DFT results

AlAg (Pmma) by DFT-PBEsol → volume 16 Å³ per atom; vs expt.: AlAg (R-3m): volume 17.18 Å³/atom (diffraction)